DFT results

Hf2ZrN4 (space group C2/m)
functional: r2SCAN meta-GGA
volume per atom: 13.3 Å^3/atom

BaSrCuSi (space group R3m, #160)
functional: r2SCAN+rVV10
volume per atom: 33.3 Å^3/atom

ScSb3S6 (space group R-3)
functional: r2SCAN+rVV10
volume per atom: 25.7 Å^3/atom

In8Se (space group I4/mmm, #139)
functional: HSE06+D3
volume per atom: 24.6 Å^3/atom

Ti8O13 (space group P-1, #2)
functional: HSE06 hybrid DFT
volume per atom: 10.9 Å^3/atom

CuTiPS5 (space group P-1, #2)
functional: r2SCAN meta-GGA
volume per atom: 22.1 Å^3/atom

Rh2Cu3 (space group R-3m, #166)
functional: r2SCAN+rVV10
volume per atom: 12.4 Å^3/atom

Sc2HfSe4 (space group Cmmm, #65)
functional: r2SCAN meta-GGA
volume per atom: 22.5 Å^3/atom

HgCd2S3 (space group Cc)
functional: r2SCAN+rVV10
volume per atom: 25.2 Å^3/atom

Ca2BiO2(AsO4) (space group Cmc2_1, #36)
functional: r2SCAN+rVV10
volume per atom: 14.4 Å^3/atom
observed: volume 14.75 Å³/atom (diffraction)

rubidium difluorophosphate (space group Pnma, #62)
functional: r2SCAN meta-GGA
volume per atom: 16.7 Å^3/atom
observed: volume 17.12 Å³/atom (diffraction)

NaCaTiTaO6 (space group Pc)
functional: r2SCAN meta-GGA
volume per atom: 11.4 Å^3/atom

Al2Ge4O11 (space group P-1, #2)
functional: r2SCAN+rVV10
volume per atom: 10.2 Å^3/atom

YGe3 (space group Cmcm)
functional: r2SCAN+rVV10
volume per atom: 20.4 Å^3/atom

LiCuO (space group I4/mmm, #139)
functional: r2SCAN+U+rVV10
volume per atom: 11.1 Å^3/atom
observed: volume 11.50 Å³/atom (diffraction)

HgIn4Te3 (space group C2/m, #12)
functional: r2SCAN+rVV10
volume per atom: 34.0 Å^3/atom

HfNbSn (space group I4/mmm)
functional: r2SCAN meta-GGA
volume per atom: 20.8 Å^3/atom

magnesium orthovanadate (space group Cmce, #64)
functional: r2SCAN0
volume per atom: 10.8 Å^3/atom

β-K2SO4-type barium orthosilicate
functional: r2SCAN meta-GGA
volume per atom: 16.0 Å^3/atom
observed: volume 15.84 Å³/atom (diffraction)

KNa2P (space group Pmmn, #59)
functional: r2SCAN+rVV10
volume per atom: 27.3 Å^3/atom

MgHgSe2 (space group I-42d)
functional: r2SCAN+rVV10
volume per atom: 27.4 Å^3/atom

Li3Zn3ScTi5O16 (space group P21)
functional: HSE06 hybrid DFT
volume per atom: 10.6 Å^3/atom

boric oxide-I
functional: r2SCAN meta-GGA
volume per atom: 9.2 Å^3/atom
observed: volume 9.05 Å³/atom (diffraction)

HfTeO5 (space group C2/c)
functional: r2SCAN+rVV10
volume per atom: 12.4 Å^3/atom